At the r²SCAN+rVV10 level, BiNaTeSe [#166] shows a mean atomic volume of 29.2 Å3/atom.

At the r²SCAN+rVV10 level, AgCuMg$_{2}$Sb$_{2}$ [#120] shows a mean atomic volume of 20.7 Å3/atom.

At the r²SCAN level, Rh$_{7}$Mg$_{4}$As$_{6}$ [#229] shows a mean atomic volume of 15.5 Å3/atom. In the lab, it shows a volume of 15.43 Å³/atom (diffraction).

According to r²SCAN, FeLaC$_{2}$ [#38] has a mean atomic volume of 14.3 Å3/atom.

According to r²SCAN+U, AuCuCs$_{2}$O$_{2}$ [#136] has a mean atomic volume of 25.7 Å3/atom.

According to r²SCAN, SnK$_{2}$H$_{6}$ [#225] has a mean atomic volume of 15.4 Å3/atom.

According to r²SCAN+U, MgCo2(AsO4)2 [C2/m] has a mean atomic volume of 10.8 Å3/atom.

According to r²SCAN+U+rVV10, CuNi3O4 [C2/m] has a mean atomic volume of 9.2 Å3/atom.

According to r²SCAN, Ru$_{2}$Ba$_{5}$KH$_{13}$O [#83] has a mean atomic volume of 14.8 Å3/atom.

At the r²SCAN level, InScO [#166] shows a mean atomic volume of 17.6 Å3/atom.

At the r²SCAN level, PbHgSc [#216] shows a mean atomic volume of 26.6 Å3/atom.

At the r²SCAN level, Na$_{3}$CN$_{5}$ [#8] shows a mean atomic volume of 13.8 Å3/atom.